In the lab, GeBr4 (P21/c) shows a volume of 34.68 Å³/atom (93 K, diffraction). germanium tetrabromide (GeBr₄) (space group P2₁/c) was studied in r2SCAN+D3(BJ), where its V/N equals 34.2 A^3/atom. Within DFT (PBEsol), YGaS₃ (space group R3c) (under 0.5 GPa) is found to have an elastic stiffness coefficient c13 of 49.08 GPa, an elastic stiffness coefficient c33 of 64.11 GPa, an elastic stiffness coefficient c44 of 24.39 GPa, a polycrystalline Poisson's ratio ν (Hill average) of 0.343, a longitudinal wave speed cL in a polycrystal of 5.151 km s⁻¹ and a transverse acoustic velocity vT in polycrystalline form of 2.515 km s⁻¹. Experimentally, ScN (Fm-3m) has a volume of 10.94 Å³/atom (diffraction). scandium nitride (ScN) (space group P6₃/mmc) was studied in DFT (PBE), where its V/N equals 11.8 A^3/atom. Ba2ZrMoO6 (space group Fm-3m) (-2.4% uniaxial strain along [111]) was studied in DFT (PBEsol), where its average DOS within approximately ±0.2 eV of the Fermi level equals 0.372 states/eV per atom, its spin polarization around the Fermi energy equals 20.32 %, its E(ε) − E(0) equals 5.621 meV per atom and its applied uniaxial stress (σ > 0 for tension) equals -5.236 GPa. Within DFT (PBEsol), Bi₂ScFeO₆ (space group R3) is found to have a magnetization M of 0.50 μ_B/atom. In experiments on GaTe (C2/m), the formation enthalpy is -78 kJ/mol (298 K, calorimetry). gallium telluride (GaTe) (space group R3m) was studied in DFT (LDA) (remark: doubtful: it includes the strain energy of another functional's geometry), where its E_form equals -0.29 eV per atom. Fe₄OF₇ (space group Pc) was studied in PBE+U, where its V/N equals 12.4 A^3/atom. Within DFT (PBE), ordered Mo₀.₅W₀.₅O₃ (space group P4mm) is found to have a lowest optical phonon frequency at Γ (imaginary shown as negative) of -282.1 1/cm.